Calculated properties

PBEsol on HSE06 bands+SOC gives ordered Sc0.5In0.25Al0.25N (R-3m) a basal-plane hole mobility at 300 K of 70.87 cm²/(V s), a c-axis hole mobility at 300 K of 251.3 cm²/(V s), a μp (∥ stress, 300 K) of 251.3 cm²/(V s) and an average μh normal to the stress axis at 300 K of 70.87 cm²/(V s).
As measured, unstrained NbB (Cmcm) has a band gap of 0 eV (a metal, no gap). HSE06 hybrid DFT predicts that CrB-type niobium monoboride (-1.6% (001) biaxial strain) has a calculated band gap of 0.00 eV.
SG4 gives Pt2Ta5Ti (P-4m2) a volume of 16.7 Å3/atom.
MACE-MPA-0 (machine-learned potential) predicts that BaSr4N2Se2 (C2/m) (remark: without LO-TO splitting) has a top zone-centre optical mode of 324 cm^-1.
HSE06 hybrid DFT predicts that Zn2Cd2CaTe5 (R3m) (uniaxial ε_[0001] = +1.5%, ε⊥ = 0) has a calculated band gap of 1.51 eV.
BLYP gives Pd2LaMgGe2 (P-3m1) an electronic density of states near the Fermi level (within about 0.2 eV) of 0.585 states/eV per atom.
r2SCAN meta-GGA predicts that NbTaSi2C4 (P3m1) (-2.4% uniaxial strain along [11-20], other dimensions held) (remark: without LO-TO splitting) has a top zone-centre optical mode of 744 cm^-1.
BEEF-vdW predicts that Y4SbP2Se (P2/m) has an electronic density of states near the Fermi level (within about 0.2 eV) of 0.265 states/eV per atom.